With DFT (LDA), we obtain for trigonal ordered AlP<sub>0.5</sub>As<sub>0.5</sub> in #156 (+1% uniaxial strain along [0001]) an atomic volume of 21.3 Å³/atom.
Calculations on Sb3N5 in Cmcm with SevenNet-l3i5 (machine-learned potential) (remark: without LO-TO splitting) yield a top zone-centre optical mode of 824 cm-1.
With SevenNet-l3i5 (machine-learned potential), we obtain for D03 Fe<sub>3</sub>Si an atomic volume of 11.0 Å³/atom. Measurements on it find a volume of 11.34 Å³/atom (diffraction).
Calculations on orthorhombic Cs<sub>2</sub>MnS<sub>2</sub> in #72 (+2% uniaxial strain along [001]) with DFT-PBE yield a lattice constant a of 7.380 angstrom, a unit cell dimension b of 13.96 angstrom, a unit-cell parameter c of 6.656 angstrom, a D<sub>calc</sub> of 3.729 g/cm3, an average nearest-neighbor distance of 2.908 angstrom and a shortest S–neighbor distance in the first coordination shell of 2.462 angstrom. As measured, Cs2MnS2 (Ibam) has a = 7.589, b = 13.781, c = 6.414 Å (diffraction, on the paper's own axes).
Calculations on hexagonal TiC in #194 with SCAN yield a density of states within about 0.2 eV of the Fermi energy of 0.103 states/eV per atom.
Calculations on tetragonal BAlN<sub>2</sub> in #115 (-1.5% biaxial strain in the (001) plane) with DFT-PBEsol yield an ε<sub>zz</sub> (z normal to the (001) plane) of 0.985 %.
Calculations on monoclinic Pd<sub>3</sub>HgCd<sub>3</sub>Sn in #6 (-2% biaxial strain in the (100) plane) with DFT-PBE yield a lattice constant a of 5.910 angstrom, a unit cell dimension b of 4.404 angstrom, a unit-cell parameter c of 5.950 angstrom, a D<sub>calc</sub> of 10.74 g/cm3, an average nearest-neighbor distance of 2.766 angstrom and a shortest Pd–neighbor distance in the first coordination shell of 2.726 angstrom.
Calculations on monoclinic Y<sub>2</sub>CoSiGe in #12 with DFT-PBE yield a formation energy from the elements of -0.80 eV/atom.
With r2SCAN+rVV10, we obtain for rhombohedral ordered Hf<sub>0.4</sub>Zr<sub>0.6</sub>C in #166 a density of states within about 0.2 eV of the Fermi energy of 0.128 states/eV per atom.
With DFT-PBEsol, we obtain for Ba3Ru2O7 in I4/mmm a formation energy from the elements of -2.07 eV/atom.
Calculations on monoclinic LuScSi<sub>2</sub>O<sub>7</sub> in #15 with DFT-r2SCAN yield a m<sub>e</sub>* of 2.90 m₀.
Calculations on hexagonal ordered Na<sub>0.5</sub>Li<sub>0.5</sub>Ba<sub>3</sub>N in #187 (+1% biaxial strain in the (0001) plane) with DFT-PBEsol yield an ε<sub>zz</sub> (z normal to the (0001) plane) of -0.082 %.
Calculations on tetragonal CsAuCl<sub>3</sub> perovskite in #139 (+2.4% uniaxial strain along [001], other dimensions held) with DFT-PBEsol (remark: without LO-TO splitting) yield a top zone-centre optical mode of 327 cm-1.
Calculations on monoclinic Ag<sub>2</sub>In in #8 (+1.2% biaxial strain in the (001) plane) with MACE-MPA-0 (machine-learned potential) yield a strain-induced change in total energy of 1.058 meV/atom and an average in-plane normal stress (+ tensile, − compressive) of 0.696 GPa.
Calculations on monoclinic SnSi<sub>5</sub>Ge<sub>6</sub> in #5 with SevenNet-l3i5 (machine-learned potential) yield an isotropic shear modulus μ (Hill approximation) of 33.69 GPa, a polycrystalline Young's modulus (Hill) of 87.34 GPa, a VRH Poisson's ratio of 0.296, an estimated Vickers hardness (empirical correlation) of 5.088 GPa, a polycrystalline longitudinal sound velocity of 5.267 km/s and a polycrystalline shear wave velocity of 2.835 km/s.
Calculations on hexagonal HfRuN<sub>2</sub> in #187 with PET-OMat-S (machine-learned potential) (remark: without LO-TO splitting) yield a top zone-centre optical mode of 494 cm-1.